Calculated properties

- orthorhombic YZn3Cu2 [Cmmm]: PBEsol formation enthalpy -0.28 eV/atom
- orthorhombic CsAuCdSe2 [Cmme]: PET-OMAD-S (machine-learned potential) Voigt–Reuss–Hill shear modulus 6.45 GPa, Young's modulus (Voigt–Reuss–Hill average) 17.37 GPa, Poisson's ratio (Voigt–Reuss–Hill average) 0.346, polycrystalline longitudinal sound velocity 2.024 km/s, transverse wave speed cT in a polycrystalline solid 0.983 km/s, Debye temperature from elastic constants 106.0 K
- monoclinic SrZnIn [C2/m]: r2SCAN cell volume per atom 26.5 Å^3/atom
- 2H-SiC [P63mc], under biaxial strain of +0.8% in the (11-20) plane: PBEsol lowest zone-centre optic mode frequency (negative when imaginary) 253.0 cm⁻¹, direction-averaged optical dielectric constant 7.188, polarization-averaged long-wavelength refractive index 2.681; vs observed: unstrained SiC (2H, P63mc): refractive index = 2.6686 (at 500 nm); unstrained SiC (P63mc): electronic permittivity = 6.84 (along c, long-wavelength limit of Cauchy fit to measured indices)
- monoclinic Ga3N2Sb [Cm]: LDA density of states N(E) averaged over approximately EF ± 0.4 eV 0.186 states/eV per atom
- MgHgZnS3 [Cm]: PBEsol transverse wave speed cT in a polycrystalline solid 2.089 km/s, Debye temperature from elastic constants 248.9 K
- rhombohedral Ba3Cd3SbAs2H3 [R3], same cell size and shape as Ba3Mg3SbAs2H3: TM calculated smallest direct gap 1.317 eV
- Cs3F2Br [P-3m1], on the lattice of Cs3F2Cl: PBEsol (remark: without LO-TO splitting) highest phonon wavenumber at q = 0 (without LO–TO splitting) 205 cm⁻¹
- Sr7CaAs4 [C2/m]: PBEsol Voigt–Reuss–Hill shear modulus 25.27 GPa, Young's modulus (Voigt–Reuss–Hill average) 60.89 GPa, highest Γ-point phonon frequency of the simulation cell 203.7 cm⁻¹, E_mix (ref. Sr2As and Ca2As, both I4/mmm) -7.348 meV/atom, Poisson's ratio (Voigt–Reuss–Hill average) 0.205, polycrystalline longitudinal sound velocity 3.994 km/s
- rhombohedral CdZr2N [R3m]: rSCAN (remark: doubtful: it includes the strain energy of another functional's geometry) formation enthalpy -1.09 eV/atom
- tetragonal PdAuCu [I4mm], same cell size and shape as PdAuAg: PBEsol density of states N(E) averaged over approximately EF ± 0.2 eV 0.445 states/eV per atom, mean carrier speed at the Fermi energy 7.191 10⁵ m/s, free-carrier plasma energy averaged over all directions 6.546 eV, free-carrier plasma energy in the ab plane 6.628 eV, free-carrier plasma energy in the c direction 6.377 eV, product of resistivity and electron mean free path, averaged over directions 9.171 10⁻¹⁶ Ω m²
- monoclinic GaCl [C2/m], [100]–[010] shear strain: +2.4%: rVV10 (remark: doubtful: it relaxed to a cell whose proportions differ from the given one's by over 8%; without LO-TO splitting) highest phonon wavenumber at q = 0 (without LO–TO splitting) 291 cm⁻¹
- Mg2AgGaSe4 [I-42m], +1.12% shear strain between [100] and [001]: PBEsol lowest zone-centre optic mode frequency (negative when imaginary) 42.35 cm⁻¹, direction-averaged optical dielectric constant 6.531, polarization-averaged long-wavelength refractive index 2.556
- hexagonal VNi5 [P-62m]: PBEsol cell volume per atom 10.6 Å^3/atom
- orthorhombic TaMo3Au2 [Amm2]: LDA density of states N(E) averaged over approximately EF ± 0.2 eV 0.750 states/eV per atom
- tetragonal InGa2Sb3 [I-4m2], at p = 2 GPa: PET-MAD-S 1.6+D3(BJ) (machine-learned potential) average κL at 300 K 13.44 W/(m K), lattice thermal conductivity perpendicular to the c axis at 300 K 15.00 W/(m K), κl,avg (300 K, no isotope scattering) 13.59 W/(m K)